{"compound": "Mg₄CuZn", "space_group": "I422", "method": "PET-OMat-S (machine-learned potential)", "atomic volume [A^3/atom]": 18.9}
{"compound": "InAl₂B₂N₅", "space_group": "Imm2", "system": "under uniaxial strain of +3% in the [001] direction, other dimensions fixed", "method": "DFT (PBEsol)", "remark": "without LO-TO splitting", "maximum zone-center phonon frequency (no LO-TO splitting) [cm⁻¹]": 910}
{"compound": "IrSi₂", "space_group": "Cmce", "method": "vdW-DF2", "atomic volume [A^3/atom]": 16.3}
{"compound": "TaP", "space_group": "I41md", "system": "+1.6% biaxial strain in the (001) plane", "method": "DFT (PBEsol)", "atomic volume [A^3/atom]": 15.8}
{"compound": "Nb3Ru", "space_group": "Pm-3n", "method": "WC+SOC", "density of states N(E) averaged over approximately E_F ± 0.2 eV [states/eV per atom]": 0.737}
{"compound": "LuGaO₃", "space_group": "R3̄c", "method": "HISS", "m_e* [m_0]": 0.39}
{"compound": "AuCu", "space_group": "P6̄m2", "method": "LAK", "atomic volume [A^3/atom]": 16.0, "measured": "AuCu (P4/mmm): volume = 14.39 Å³/atom (diffraction)"}
{"compound": "zinc-blende ZnTe", "system": "+3% [110]/[001] shear strain", "method": "GW (G0W0 from PBEsol)", "calculated direct gap E_g,dir [eV]": 2.029, "measured": "unstrained ZnTe (sphalerite, F-43m): band gap = 2.2 eV"}